DFT results

Within r2SCAN0, ceria (cerium(IV) oxide) (+2% biaxial strain in the (111) plane, other dimensions held) is found to have a calculated band gap of 4.44 eV. In the lab, unstrained CeO2 (Fm-3m) shows a band gap of 3.2 eV (bulk).
vacancy-ordered double perovskite caesium hexachloroplatinate (+1.5% biaxial strain in the (001) plane) was studied in HSE06@PBE, where its calculated band gap equals 3.41 eV. Experimentally, unstrained Cs2PtCl6 (Fm-3m) has an optical gap of 2.16 eV (powder).
Within HSE06@PBE, ordered Hf0.5Zr0.5O2 (Pmmn, No. 59) is found to have a calculated band gap of 6.26 eV.
NaBiS2 (R-3m) (at 1.5 GPa) was studied in PBEsol, where its calculated band gap equals 1.41 eV. In experiments on NaBiS2 (alloy, Fm-3m), the band gap is 1.4 eV (nanostructure, optical absorption).
Within r2SCAN, TiNbRu4IrAl3 (Amm2, No. 38) is found to have a calculated band gap of 0.00 eV.
Within HSE06@PBE, InGaSSe (P-3m1) (+1.2% biaxial strain in the (0001) plane) is found to have a calculated band gap of 1.11 eV.
Within HSE06@PBE, SnSi5Ge6 (Pm) (-0.8% uniaxial strain along [100]) is found to have a calculated band gap of 0.78 eV.
La2MoSbSe2 (P-4m2) was studied in LDA (VWN), where its calculated band gap equals 0.00 eV.
Within PBE, T-La2CuO4 (I4/mmm) (+3.6% biaxial strain in the (110) plane, other dimensions held) is found to have a calculated band gap of 0.00 eV.
ordered Mg0.5Cd0.5Te (P-4m2, No. 115) (-2.4% uniaxial strain along [001]) was studied in PBE0@PBE, where its calculated band gap equals 2.90 eV.
Hf3S5Se (P3m1, No. 156) was studied in HSE06, where its calculated band gap equals 1.15 eV. Experiment gives Hf3S5Se (alloy, P-3m1) a band gap of 1.73 eV (300 K, optical absorption edge).
Within PBE, tetragonal lead titanium oxide (+2.4% biaxial strain in the (100) plane, other dimensions held) is found to have a calculated band gap of 2.05 eV.